Crystal	Symmetry	Case	Method	Remark	Magnetization M [μ_B/atom]	experiment
Mo3Co	#223	-	PBEsol	doubtful	0.3	-
Zr2VFe3	R-3m	-	LDA	doubtful: it relaxed to a cell whose proportions differ from the given one's by over 8%	0.2	-
rutile VO2	P42/mnm	-	AM05	-	0.3	-
full-Heusler Co2FeSn	-	-	r2SCAN+rVV10	-	1.5	Co2FeSn (Fm-3m): saturation moment per atom = 1.295 μB (film, 5 K, magnetometry)
MnFeZn4	P4/mmm	+1.6% uniaxial strain along [100], other dimensions held	BLYP	-	0.9	-
Fe2SnGe	#225	lattice fixed to that of Fe2AlGe	mBEEF	-	0.0	-
Fe5SiAs	#123	-1% biaxial strain parallel to (001)	HSE06	-	1.9	-
Pd3FeZn2	#123	lattice fixed to that of Pd3FeCu2	MS-B86bl	-	0.6	-
defect chalcopyrite MnGa2S4	-	-	LDA	-	0.7	-
FeZnSn2O6	#146	-	PBEsol	-	0.4	-
MgMoBr6	#148	-	r2SCAN	-	0.2	-
SrRhF6	R-3	-	OFR2	-	0.1	-
GdNbO4	#13	-	optB86b-vdW+U	-	1.2	-
Ti2Co	#139	external pressure of 4 GPa	HSE06	-	0.2	-
MoPd6Al	#123	-	r2SCAN	-	0.2	-
ZrFe4Pd	#216	-	PBEsol	-	1.3	-
Na2RuI6	#148	-	rVV10+SOC	-	0.2	-
SmLa2O4Br	#123	-	HSE06	-	0.6	-
Mn4PtNi	#65	-	r2SCAN	doubtful: it relaxed to a cell whose proportions differ from the given one's by over 8%	2.9	-
orthorhombic CuGeO3	-	+1% biaxial strain parallel to (001)	r2SCAN+D3(BJ)	not the ground state	0.2	-
Sc2MnFeAu8	#139	-	v2-sregTM	-	0.6	-
GdFe2	#227	-	rVV10+U	not the ground state	3.4	saturation moment per atom = 1.12 μB (C15)
HfMnAu4	#12	-	OFR2	-	0.7	-
FeCoNi	#107	-	LDA	-	1.5	Fe0.333Co0.333Ni0.333 (alloy, Fm-3m): saturation moment per atom = 1.702 μB (5 K, SQUID magnetometry)
Ba3Mn2O5	Immm	-	r2SCAN	not the ground state	0.7	-
EuGe2	I4/mmm	-	PBEsol+U+SOC	-	2.3	-
MnFe2Al3	#65	lattice fixed to that of MnFe2Ga3	HSE06	-	0.0	-
MnAg2AuS4	#121	-0.5% biaxial strain parallel to (001)	HSE06	-	0.3	-
Co4Mn3Fe	#229	-	LDA	-	2.0	-
FePdCu2	#99	-	r2SCAN	-	0.8	-
Co2FeSi	Fm-3m	-3.6% uniaxial strain along [001], other dimensions held	HSE06	-	1.5	unstrained Co2FeSi (Heusler L2_1, Fm-3m): saturation moment per atom = 1.5 μB (low temperature magnetometry)
Sr2FeAgO6	#148	-	MVS	-	0.4	-